Benchmark for NaIO3 (Pnma)

Formation energy: expt.: -481.8 kJ/mol, or -0.9987 eV/atom (formation enthalpy, 298.15 K, National Bureau of Standards evaluation of thermochemical measurements); -481.79 kJ/mol, or -0.99868 eV/atom (formation enthalpy, 298 K) | calculated: hybrid DFT (HSE06) -0.839 eV/atom; DFT (r2SCAN) -0.956 eV/atom; MACE-MPA-0 (machine-learned potential) -1.114 eV/atom; r²SCAN+rVV10 -1.011 eV/atom; DFT (PBEsol) -1.006 eV/atom; DFT (PBE) -0.871 eV/atom
Density: expt.: 4.277 g/cm³ (orthorhombic) | calculated: DFT (r2SCAN) 4.45 g/cm³; DFT (PBE) 4.12 g/cm³; r²SCAN+rVV10 4.6 g/cm³; hybrid DFT (HSE06) 4.311 g/cm³
Volume: expt.: 14.94 Å³/atom (diffraction) | calculated: DFT (PBE) 15.94 Å³/atom; DFT (r2SCAN) 14.78 Å³/atom; hybrid DFT (HSE06) 15.24 Å³/atom; MACE-MPA-0 (machine-learned potential) 15.65 Å³/atom; r²SCAN+rVV10 14.3 Å³/atom; DFT (PBEsol) 14.51 Å³/atom